Crystal, Space group, Case, expt., Functional, Remark, Calculated energy gap [eV]
chromium zinc selenide (CrZn3Se4), "P-43m, #215", AFM stacking of FM (111) layers, -, DFT-HSE06, -, 0.0
Ba4HfSn2RuO12, "R-3m, #166", -, -, PBEsol+DMFT, -, 0.5
HAlSeO5, "C2/c, #15", -, -, mBJ, -, 5.6
Cd2Hg2SeTe3, P1, -, -, DFT-HSE06, -, 0.3
tantalum niobium palladium sulfide (TaNbPdS6), "Cm, #8", -, -, r²SCAN+rVV10, -, 0.0
magnesium scandium arsenide (Mg2ScAs2), "P-3m1, #164", ε_biax = -2% in the (10-10) plane, -, r²SCAN+D3(BJ), -, 0.0
orthorhombic calcium zirconate, "Pnma, #62", pressurized to 12 GPa, -, DFT-r2SCAN, -, 4.7
BaSrHgPb, F-43m, -, -, DFT-HSE06, -, 0.2
yttrium manganese sulfide (Y2MnS4), "Fd-3m, #227", -, -, DFT-HSE06, -, 1.9
Au4Ga3Bi3 intermetallic, "P3m1, #156", ε_biax = -1% in the (0001) plane, -, DFT-r2SCAN, -, 0.0
wurtzite-derived beta-copper gallium oxide, -, [001] axis strained uniaxially by -2.4%, "unstrained CuGaO2 (Pna21): band gap = 1.47 eV (powder, diffuse reflectance absorption edge)", DFT-HSE06, -, 1.3
zinc-blende MgSe, F-43m, +2.25% shear strain between [001] and [110], "unstrained MgSe (zinc blende, F-43m): band gap = 4.05 eV (300 K)", WC, -, 2.4
ordered W0.75Mo0.25O3, "I4mm, #107", ε_biax = +2% in the (110) plane, -, evGW0@PBEsol, -, 1.4
In5AlP6, Pm, "+2.25% biaxial strain in the (010) plane, other dimensions held", -, DFT-HSE06, -, 1.4
scandium gallium nitride (Sc5GaN6), "P4/mmm, #123", same cell size and shape as Sc5InN6, -, DFT-PBEsol, doubtful: the gap is so narrow that the bands may be crossed or inverted, 0.1
C4H12F4O2S2Sn2, "P-1, #2", pressurized to 3 GPa, -, LMBJ, -, 5.1
HgCd2S2Se, "R3m, #160", -, -, vdW-DF-cx, -, 0.2
Te3As4, "R-3m, #166", -, -, HSE06+D3(BJ), -, 0.0
CsNaTlPO4, "I-4, #82", -, -, WC, -, 3.5
mercury lead sulfide (HgPbS), "P3m1, #156", -, -, DFT-PBEsol, -, 0.3
CoTeBr, "P3m1, #156", -, -, DD-RSH-CAM, -, 1.8
platinum cobalt silicide (Pt2Co3Si4), "P3m1, #156", -, -, DFT-HSE06, -, 0.0
Zn7S5Se2, "R-3m, #166", pressurized to 4 GPa, -, DFT-r2SCAN, -, 0.0
Mg4LaIn3 intermetallic, "P4/mmm, #123", -, -, DFT-HSE06, -, 0.0